DFT results

Calculations on AgAuCu₃In in P3m1 with HSEsol yield a theoretical E_gap of 0.00 eV.
Calculations on SrNb2O6 in P-31m (at 7.5 GPa) with HSE06@PBE yield a theoretical E_gap of 5.71 eV. In the lab, SrNb2O6 (P21/c) at ambient pressure shows a band gap of 4.18 eV (powder, UV-vis diffuse reflectance absorption edge).
Calculations on TeS in P1 with HSE06 yield a theoretical E_gap of 1.25 eV.
Calculations on Ta₂Co in I4/mcm (-1% biaxial strain in the (110) plane) with r2SCAN yield a theoretical E_gap of 0.00 eV. Experiment gives unstrained Ta2Co (C16, I4/mcm) a band gap of 0 eV (a metal, no gap).
With HSE06, we obtain for Cu₂CoCl₄ in I4̄2m (remark: doubtful: two programs disagree under PBEsol) a theoretical E_gap of 2.99 eV.
With DD-r2SCANH, we obtain for BeMgO2 in I-42d a theoretical E_gap of 8.26 eV.
With PBEsol, we obtain for MgNi2O4 in I41/a (spins alternating (110) planes) a theoretical E_gap of 0.00 eV.
Calculations on RhCo₂ in Fd3̄m with LDA yield a theoretical E_gap of 0.00 eV.
With r2SCAN, we obtain for Ti2TaMoGeSi in Pm (+2.4% shear strain between [001] and [010]) a theoretical E_gap of 0.00 eV.
Calculations on Ca₃Fe₂O₆ in R3̄c with r2SCAN yield a theoretical E_gap of 0.00 eV.
With PBEsol+D3(BJ), we obtain for In₃NP₂ in P3m1 (-0.8% biaxial strain in the (0001) plane) a theoretical E_gap of 0.00 eV.
Calculations on LaY₂O₄ in Cmcm with r2SCAN-L yield a theoretical E_gap of 0.00 eV.
Calculations on ilmenite-type zinc metasilicate in R3̄ (+3.6% uniaxial strain along [0001], other dimensions held) with Hartree-Fock yield a theoretical E_gap of 14.88 eV.
Calculations on TaWCr₂C₄ in C2/m with r2SCAN yield a theoretical E_gap of 0.00 eV.
With HSE12, we obtain for alpha-PbO2 in Pbcn (-2.4% uniaxial strain along [100], other dimensions held) a theoretical E_gap of 0.63 eV. In experiments on unstrained PbO2 (β, P42/mnm), the optical gap is 1.7 eV.
Calculations on SO3 in P21/c with HSE06+D3(BJ) yield a theoretical E_gap of 7.50 eV.
With HSE06, we obtain for RhAgCuAl₅ in P3m1 a theoretical E_gap of 0.00 eV.
Calculations on Pb₂ZnSnS₄ in R3̄m with HSE06 yield a theoretical E_gap of 0.37 eV.
With HSE06, we obtain for Sn2Cd3Se3Te2 in R3m a theoretical E_gap of 1.19 eV.
With HSE06+D3(BJ), we obtain for C₁₀H₁₂N₂O₈S₂ in P1̄ (at 2 GPa) a theoretical E_gap of 5.02 eV.
Calculations on LaNiNb₂O₇I in P4/mmm with PBEsol yield a theoretical E_gap of 0.00 eV.
With LAK, we obtain for Cs₂KMoBrCl₅ in I4mm a theoretical E_gap of 2.77 eV.
Calculations on TiMoSeTe₃ in P6̄m2 (on the lattice of NbMoSeTe3) with MS-PBEl yield a theoretical E_gap of 0.00 eV.
With r2SCAN, we obtain for Zr2W2N3 in C2/m (-0.8% uniaxial strain along [100]) a theoretical E_gap of 0.00 eV.
With B1WC, we obtain for CoPtBr₆ in C2/m (spins alternating (110) planes) a theoretical E_gap of 2.18 eV.
Calculations on Mg₄RhPd₂Ag in R3̄m with vdW-DF2 yield a theoretical E_gap of 0.00 eV.
With HSE06, we obtain for Ga₂B₂N₃As in P3m1 (at 6 GPa) a theoretical E_gap of 0.00 eV.
Calculations on LiHf₂Cl₆ in P3̄1m (at 1.5 GPa) with BLYP yield a theoretical E_gap of 0.00 eV.
With r2SCAN, we obtain for V₃PtB₄ in Pmmm (+1.5% biaxial strain in the (001) plane) a theoretical E_gap of 0.00 eV.
Calculations on CsHgTlCl6 in P312 (+3% uniaxial strain along [11-20]) with PBEsol yield a theoretical E_gap of 2.01 eV.
Calculations on Ta₂Cr₃Fe in R3̄m with LDA yield a theoretical E_gap of 0.00 eV.
With PBEsol, we obtain for Ca₂Sn₄BiSb₃ in Pm (at 4 GPa) a theoretical E_gap of 0.00 eV.